Calculated properties

- BAl3N4 (P-43m, no. 215): GGA-PBE (remark: doubtful: it includes the strain energy of another functional's geometry) ΔE_f -1.12 eV atom⁻¹
- Zr2CO (Fd-3m, no. 227): SevenNet-0 (machine-learned potential) ΔE_f -1.76 eV atom⁻¹
- magnesium metaniobate (P4_2/mnm, no. 136): optB88-vdW (remark: doubtful: it includes the strain energy of another functional's geometry) ΔE_f -3.04 eV atom⁻¹; vs observed: MgNb2O6 (Pbcn): formation enthalpy = -2576 kJ/mol (powder, DSC heat of reaction of MgO with Nb2O5)
- SbNbAs2Cl2 (P3m1, no. 156): PBE+D3(BJ) ΔE_f -0.30 eV atom⁻¹
- HfZrTi2Si8 (Cm): GGA-PBE ΔE_f -0.58 eV atom⁻¹
- Li4Ni3WO8 (R-3m, no. 166): PBE+U ΔE_f -1.89 eV atom⁻¹
- ordered SnS0.25Se0.5Te0.25 (Pm, no. 6): LAK (remark: doubtful: it includes the strain energy of another functional's geometry) ΔE_f -0.32 eV atom⁻¹
- Ba2SrHfTi2O9 (Cmmm, no. 65): MACE-MPA-0 (machine-learned potential) ΔE_f -3.33 eV atom⁻¹
- Ba2Ag2CSe (P-6m2, no. 187): LAK (remark: doubtful: it includes the strain energy of another functional's geometry) ΔE_f -0.06 eV atom⁻¹
- Mn2Ni4ZnGe (C2/m): LDA (remark: doubtful: it includes the strain energy of another functional's geometry) ΔE_f -0.21 eV atom⁻¹
- InNbO3 (R32, no. 155): GGA-PBE ΔE_f -1.94 eV atom⁻¹
- Ca2BiNbO6 (Pmm2, no. 25): rVV10 ΔE_f -2.51 eV atom⁻¹
- ordered Si0.5Sn0.5 (P6_3mc, no. 186): GGA-PBE ΔE_f 0.17 eV atom⁻¹
- Si3As4 (I-43d): PET-OMat-S (machine-learned potential) ΔE_f 0.14 eV atom⁻¹
- NaSb (P2_1/c, no. 14): PBEsol+D3(BJ) (remark: doubtful: it includes the strain energy of another functional's geometry) ΔE_f -0.29 eV atom⁻¹; vs observed: formation enthalpy = -66.11 kJ/mol (selected value of Hultgren et al.)
- Ba2CaHf3O9 (P-3m1): SevenNet-0 (machine-learned potential) ΔE_f -3.37 eV atom⁻¹